DFT results

According to DFT (PBE), Co$_{2}$PtNiSi$_{4}$ [#6] has a volume per atom of 12.8 Å^3/atom. At the DFT (PBEsol) level, HfGe$_{2}$Si$_{3}$N$_{8}$ [#5] shows a volume per atom of 10.9 Å^3/atom. At the DFT (r2SCAN) level, NiSc$_{2}$O$_{4}$ [#139] shows a volume per atom of 10.8 Å^3/atom. According to DFT (PBEsol), Ti$_{2}$Si$_{3}$C$_{5}$ [#160] (-1.2% (0001) biaxial strain) has a volume per atom of 11.1 Å^3/atom. According to r2SCAN+D3(BJ), NbWS$_{4}$ [#8] (-4.5% [010] uniaxial strain) has a volume per atom of 17.9 Å^3/atom. At the PET-OMAD-S (machine-learned potential) level, hcp silver [#194] (starting from hexagonal close packing) shows a volume per atom of 16.6 Å^3/atom. In the lab, Ag (P63/mmc) shows a volume of 17.81 Å³/atom (diffraction). At the DFT (PBEsol) level, magnesium chromate [#141] shows a volume per atom of 11.2 Å^3/atom. Experimentally, MgCrO4 (Cmcm) has a volume of 11.78 Å³/atom (diffraction). According to DFT (r2SCAN), hafnium diboride [#191] (under 16 GPa pressure) has a volume per atom of 9.3 Å^3/atom. When HfB2 (P6/mmm) at ambient pressure is measured, the volume is 9.90 Å³/atom (diffraction). At the PET-OMAD-S (machine-learned potential) level, hcp Fe [P63/mmc] shows a volume per atom of 9.8 Å^3/atom. When Fe (Im-3m) is measured, the volume is 11.73 Å³/atom (diffraction). According to SevenNet-l3i5 (machine-learned potential), CdZnS2 [P-4m2] (-1% biaxial strain in the (110) plane) has a volume per atom of 22.9 Å^3/atom. At the r2SCAN+rVV10 level, ZrGeSi [#22] shows a volume per atom of 17.2 Å^3/atom. According to PET-OMat-S (machine-learned potential), WMoN$_{2}$ [#164] (-1% (0001) biaxial strain) has a volume per atom of 10.0 Å^3/atom.